In experiments on Ba2P2S6 (P21/c), the volume is 25.44 Å³/atom (diffraction). According to r2SCAN+rVV10, barium hexathiodiphosphate(IV) (Ba2P2S6) in P-1, triclinic (spin-unpolarized) has a volume of 25.1 Å³ per atom.